Computed values

compound  symmetry  system  experimental value  theory  remark  volume [Å³/atom]
HfWO4  I-4m2  -  -  GGA-PBE  -  12.8
MoReSe4  P-6m2  -  -  rev-vdW-DF2  -  20.2
Nb  Im-3m  -  volume 18.07 Å³/atom (diffraction)  LAK  -  19.3
ordered In0.2Ga0.8P  Imm2  +1.5% uniaxial strain along [100]  -  GGA-PBE  -  22.1
AlBiFe2O6  R3  at 3 GPa  -  PET-OMat-S (machine-learned potential)  -  11.2
chalcopyrite copper gallium diselenide  -  -  volume 21.76 Å³/atom (293 K, diffraction)  PET-OMAD-S (machine-learned potential)  -  21.5
Eu3GaO  Pm-3m  -  -  SevenNet-0 (machine-learned potential)  -  24.5
MoSnS2Te2  P-6m2  at 1.5 GPa  -  rev-vdW-DF2  -  22.8
AlBNP  P-6m2  at 4 GPa  -  PET-MAD-S 1.6+D3(BJ) (machine-learned potential)  -  13.8
cubic perovskite barium stannate  -  -1.5% biaxial strain in the (111) plane  unstrained BaSnO3 (Pm-3m): volume 13.87 Å³/atom (diffraction)  rigid-ion Morse (force field)  -  13.8
NbW2MoSe8  Pmm2  -3% uniaxial strain along [001]  -  GFN1-xTB (tight binding)  -  18.3
vanadium disilicide (VSi2)  Cmcm  -  VSi2 (P6422): volume 12.82 Å³/atom (diffraction)  GGA-PBE  -  13.2
Ba2Hf7Se16  R-3  -  -  GGA-PBEsol  -  25.4
RuIr  Pm-3m  -  -  LDA  doubtful  13.8
2H-silver indium oxide  P6_3/mmc  -  AgInO2 (R-3m): volume 14.63 Å³/atom (diffraction)  SevenNet-0 (machine-learned potential)  -  15.4
wurtzite cadmium selenide  P6_3mc  -  volume 28.05 Å³/atom (diffraction)  GGA-PBE  -  29.6
ordered Mg0.6Cd0.4O  Immm  -  -  MACE-MPA-0 (machine-learned potential)  -  11.3
Hf2Ge2TeO  P4mm  -  -  MACE-MPA-0 (machine-learned potential)  -  18.3
LaTeCl  P4/nmm  -1.2% uniaxial strain along [110]  -  PET-OMat-S (machine-learned potential)  -  28.6
Cs2VPbI6  Fm-3m  -  -  PET-OMat-S (machine-learned potential)  -  44.9
CuZr  Pm-3m  +1% biaxial strain in the (111) plane  -  EAM (force field)  -  17.0
RuCoNiAl6  P3m1  -  -  GGA-PBE  -  15.8
Nb3CN2  P-3m1  -  -  PET-MAD-S 1.6 (machine-learned potential)  -  11.1
Ga2AlAs3  I-4m2  -  -  GGA-PBE  -  23.7
Mg2SSe  P3m1  -  -  PW91  -  24.9
AuO2  Cmcm  -  -  LDA  -  12.3
GdLaCu4Sn4  P4mm  -  -  PBE+U  -  21.5
Mg4VN4  P-43m  no spin  -  GGA-PBEsol  -  12.1
barium hexaboride (BaB6)  Pm-3m  +3% biaxial strain in the (111) plane  unstrained BaB6 (Pm-3m): volume 11.11 Å³/atom (diffraction)  AM05  -  11.4
VS  Cmcm  -  VS (P63/mmc): volume 14.21 Å³/atom (diffraction)  GGA-PBEsol  -  12.8
Bi2OTe2  P4/nmm  -  -  r2SCAN+D3(BJ)  -  28.1
gallium selenide (GaSe)  C2/m  -  GaSe (P63/mmc): volume 24.24 Å³/atom (diffraction)  rev-vdW-DF2  -  24.9